First-principles data

With the study of doping limits (r2SCAN, against HSE06's band edges), we obtain for TiSn7O16 in Immm a n-type doping limit below the conduction-band bottom of -1.43 eV and a p-type doping limit above the valence-band top of 0.81 eV.

With r2SCAN+rVV10, we obtain for Hg2Cd2TeSe3 in C2 (temperature: 300) a lattice thermal conductivity along c at 300 K by the Boltzmann equation in r2SCAN of 0.43 W/(m K).

With DFT (r2SCAN), we obtain for the TlLa7GaAl7O24 (10-10) surface in R3 a surface energy of 1.51 J/m2.

Calculations on the (001) surface of Pd4Sb in C2/m with DFT (r2SCAN) yield a work function of 4.85 eV.

Calculations on NaLiBi2Se4 in R3m with r2SCAN+rVV10 yield a magnetic moment of 0.00 μB/atom.

Calculations on interstitial H in Mg4CdTe5 in P3m1 with r2SCAN+rVV10, against HSE06's band edges yield a defect's deepest level, from the nearer band edge of 1.15 eV, a defect's donor level, below the conduction-band bottom of 1.15 eV, a defect's acceptor level, above the valence-band top of 1.34 eV and a formation energy of interstitial H⁺ at the valence-band top of 0.82 eV.

Calculations on Bi12AlO20 in I23 with DFT (r2SCAN) yield a computed band gap of 0.00 eV.

Calculations on the (0001) surface of CsLaO2 in P63/mmc with r2SCAN+rVV10 yield a semilocal ionisation energy of 2.17 eV and a semilocal electron affinity of -1.15 eV.

Calculations on Re2Al2GeSi in Amm2 with DFT (r2SCAN) yield a magnetic moment of 0.00 μB/atom.

With DFT (r2SCAN), we obtain for ZrTa2 in I4/mmm a magnetic moment of 0.00 μB/atom.

With hybrid DFT (HSE06), we obtain for Li3TaSe4 in P-43m a computed least direct gap of 3.79 eV and a computed band gap with spin-orbit coupling of 3.45 eV.

Measurements on Li3TaO4 (alloy, Fm-3m) find a band gap of 4.65 eV. With hybrid DFT (HSE06), we obtain for Li3TaO4 in P2/c a computed band gap of 6.17 eV.

Calculations on Ba8Fe3GaS16 in Pm with r2SCAN+rVV10 (remark: the magnetic order is undecided) yield a magnetic moment of 0.16 μB/atom.

Calculations on H_i in inverse spinel MgGa2O4 in P4122 with r2SCAN, against HSE06's band edges yield a defect's donor level, below the conduction-band bottom of 0.46 eV, a defect's acceptor level, above the valence-band top of 4.29 eV, a defect's deepest level, from the nearer band edge of 0.46 eV and a formation energy of interstitial H⁺ at the valence-band top, from H2 gas of -1.64 eV.

Calculations on PbCu12Be5Ge6Se24 in C2 with DFT (r2SCAN) yield a formation energy of -0.40 eV/atom.

Calculations on BeCO3 in P4122 with DFT (r2SCAN) yield a volume of 10.1 Å³/atom.

Calculations on GaVSi7O18 in P1 with r2SCAN+rVV10 yield a density of 2.92 g/cm³, an energy above competing phases of 27 meV/atom and a cohesive energy of 6.32 eV/atom.

Calculations on the YCu16Zn7AlSi7Te32 (11-1) surface in Cm with DFT (r2SCAN) yield a surface energy of 0.38 J/m2.

As measured, Ta0.5Hf0.5N0.5O1.5 (alloy, P21/c) has a band gap of 2.27 eV (diffuse reflectance). Calculations on HfTaO3N in P21/c with hybrid DFT (HSE06) yield a computed band gap of 3.57 eV.

Calculations on V3Pt4 in Amm2 with DFT (r2SCAN) (remark: the magnetic order is undecided) yield a magnetic moment of 0.18 μB/atom.

Experiment gives FeAsSe (P21/c) a band gap of 0.6 eV (Arrhenius slope of resistivity). With hybrid DFT (HSE06), we obtain for FeAsSe in P21/c a computed band gap of 1.14 eV.

Calculations on ThCo2Sn in Fm-3m with DFT (r2SCAN) yield a largest atomic moment of 1.36 μB, a magnetisation of 0.33 T, a size of the spin polarisation at Fermi level of 0.00 % and a lead of parallel spins over the best other order of 118 meV per magnetic atom.

Calculations on Li7TaO6 in R3 with r2SCAN+rVV10 yield a formation energy of -2.41 eV/atom.

With DFT (r2SCAN), we obtain for LaAu7Zn5 in Imm2 a formation energy of -0.40 eV/atom.

Calculations on Hf2Si2SbSe in P4/nmm with DFT (r2SCAN) yield a volume of 18.9 Å³/atom.

Calculations on Nb3Al2C in P4132 with r2SCAN+rVV10 yield a magnetic moment of 0.00 μB/atom.

With DFT (r2SCAN), we obtain for NaLi2BO3 in Pmmn a computed band gap of 4.93 eV.

With DFT (r2SCAN), we obtain for Mo6Ni3GaN2 in R32 a magnetic moment of 0.00 μB/atom.

With DFT (r2SCAN), we obtain for ZnGa2GeAsP3 in P212121 a density of 4.47 g/cm³, an energy above competing phases of 6 meV/atom and a cohesive energy of 3.39 eV/atom.

With DFT (r2SCAN), we obtain for BaZrAs2 in R-3m a bulk modulus of 68 GPa.

With r2SCAN+rVV10, we obtain for Tl2Bi2SnO6 in P-3 a density of 8.29 g/cm³, an energy above competing phases of 73 meV/atom and a cohesive energy of 4.04 eV/atom.

With DFT (r2SCAN), we obtain for Sr3Ga2SnGe3O14 in P321 a volume of 13.6 Å³/atom.